Computed values

1. CaAs2 [P21/m, #11], (010) surface plane, d_slab = 7.5 Å: r2SCAN specific surface energy 0.67 J/m^2
2. TiTaCo2 [P4/mmm, #123], (110) surface plane, d_slab = 6.0 Å: HSE06 density of electronic states g(E) within roughly 0.2 eV on either side of the Fermi level 0.633 states/eV per atom
3. Pd3NiGa4 [R3, #146], Au(Ni) center, site fraction 1/4: PBEsol substitutional energy 0.06 eV
4. ZnV2O4 [I41/amd], Mg substituting for Zn, 1 in 4: HSE06 (remark: not the ground state) density of electronic states g(E) within roughly 0.4 eV on either side of the Fermi level 0.000 states/eV per atom, total spin moment per cell 16 μ_B, maximum local spin moment 1.663 μ_B
5. Pt3SnSeS7 [Cm, #8], neutral V(S) center (site 4 of 7), 24-atom simulation cell: rVV10 (remark: doubtful: it relaxed to a cell whose proportions differ from the given one's by over 8%) computed ε(lowest unoccupied) − ε(highest occupied) 0.174 eV
6. TiPd3Zn2 [P4/mmm, #123], neutral V(Pd) center (next to 4 Pd and 8 Zn), 24-atom simulation cell: r²SCAN+rVV10 density of electronic states g(E) within roughly 0.4 eV on either side of the Fermi level 0.450 states/eV per atom, spin polarisation of the electronic states near the Fermi level 17.74 %, total spin moment per cell 3.014 μ_B, maximum local spin moment 0.661 μ_B
7. CaLaCo4P4 [P4/mmm, #123]: PBEsol density of electronic states g(E) within roughly 0.4 eV on either side of the Fermi level 0.696 states/eV per atom, spin polarisation of the electronic states near the Fermi level 15.14 %, maximum local spin moment 0.497 μ_B
8. MgSnO2 [Pmm2, #25]: DSH computed maximum gap around the Fermi energy 2.332 eV, computed ε(lowest unoccupied) − ε(highest occupied) 2.332 eV
9. Nb3Te4 [P63/m, #176]: PBEsol+DMFT largest lasting magnetic moment of any d shell in the paramagnetic regime 0.117 μ_B, largest unscreened (instantaneous) d-shell local moment 1.728 μ_B
10. MgPt2Ga [I4/mmm, #139]: r2SCAN density of electronic states g(E) within roughly 0.4 eV on either side of the Fermi level 0.234 states/eV per atom
11. Ta5GaSi2 [I4/mcm, #140], neutral V(Ta) center (4-fold site), 32-atom simulation cell: HSE06 density of electronic states g(E) within roughly 0.4 eV on either side of the Fermi level 0.284 states/eV per atom
12. Zr3Pt2AuAl3 [P-62m]: HSE06 density of electronic states g(E) within roughly 0.2 eV on either side of the Fermi level 0.362 states/eV per atom
13. Rh2Ge, film, in (100) orientation,, thickness: approx. 11 Å: HSEsol computed band gap 0.00 eV
14. MgSnGe2O6 [C2/c], (001) surface, 8.0 Å film: LDA computed band gap 2.30 eV
15. KHfO3 [C2/c, #15], (010) surface plane, d_slab = 11.4 Å: SevenNet-l3i5 (machine-learned potential) specific surface energy 1.08 J/m^2
16. KLaSSe [R3m, #160]: GAM hole effective mass mh* harmonically averaged over directions 0.968 m0
17. WMo2CrC4 [Pmm2, #25]: vdW-DF-C09 density of electronic states g(E) within roughly 0.4 eV on either side of the Fermi level 0.250 states/eV per atom
18. Ti2VC [P63/mmc, #194]: r²SCAN+rVV10 density of electronic states g(E) within roughly 0.2 eV on either side of the Fermi level 0.998 states/eV per atom
19. Sc2Pt2Ga [Immm, #71], Ge(Ga) center, site fraction 1/6: r²SCAN+D3(BJ)-ATM+SOC density of electronic states g(E) within roughly 0.4 eV on either side of the Fermi level 0.605 states/eV per atom
20. half-Heusler MgPdSb, (110) surface plane, d_slab = 19.9 Å: r²SCAN+SOC (remark: doubtful: it includes the strain energy of another functional's geometry) specific surface energy 0.95 J/m^2
21. RhPd2Cu5 [I4/mmm], (100) surface, 3.8 Å film: r2SCAN density of electronic states g(E) within roughly 0.2 eV on either side of the Fermi level 0.705 states/eV per atom
22. YNp3Sb4 [Pm-3m, #221]: HISS computed band gap 0.00 eV
23. Zr5NbCN5 [P4/mmm, #123], Sb(Nb) center, site fraction 1/4: r2SCAN lattice constant a 3.252 angstrom, c lattice constant 13.80 angstrom, average distance from the dopant site to its 6 nearest neighbors 2.275 angstrom, volume change per atom 1.217 %
24. MoSSe [Pnnm, #58], 2D sheet, 2 monolayers: HSE06+D3 ionization potential (IP) 5.76 eV
25. zircon ScVO4: r2SCAN K0 164 GPa [measured: bulk modulus 178 GPa (zircon, 300 K, high-pressure powder XRD)]
26. Hf2FePdCu2Al2 [Pmm2, #25], Ni(Pd) center, site fraction 1/4: r2SCAN substitutional energy 0.43 eV
27. Hf2TaMoSi2 [Pmc21], (110) surface, 9.7 Å film: HSE06 WF 3.14 eV
28. NiMoB [P4/nbm, #125]: PBEsol formation energy per atom -0.26 eV per atom
29. K2TcCl6, film, in (111) orientation,, thickness ≈ 11 Å, Ag substituted for the outermost K: r2SCAN density of electronic states g(E) within roughly 0.2 eV on either side of the Fermi level 1.257 states/eV per atom
30. Mg2Cd3STe4 [Cm], Be substituting for Mg, 1 in 6: r2SCAN lattice constant a 7.695 angstrom, cell parameter along the b axis 22.39 angstrom, c lattice constant 4.484 angstrom, mean dopant–nearest-neighbour distance 2.115 angstrom, volume change per atom -2.577 %
31. Ti5VRh6 [Immm], (001) surface, 12.1 Å film: HISS density of electronic states g(E) within roughly 0.2 eV on either side of the Fermi level 0.482 states/eV per atom
32. MoRu2Co [P-6m2, #187], (11-20) surface plane, d_slab = 8.1 Å: WC density of electronic states g(E) within roughly 0.2 eV on either side of the Fermi level 1.183 states/eV per atom, spin polarisation of the electronic states near the Fermi level -16.93 %, maximum local spin moment 1.815 μ_B